First-principles data

We ran MACE-MPA-0 (machine-learned potential) on 6H-SiC (No. 186) (+1% biaxial strain in the (0001) plane) and found that its atomic volume is 10.8 Å3/atom. In experiments on unstrained SiC (6-layer polytype, P63mc), the volume is 10.36 Å³/atom (diffraction).
We ran PBE on monoclinic ReWTa2Zr2 (No. 12) and found that its formation energy is -0.22 eV/atom.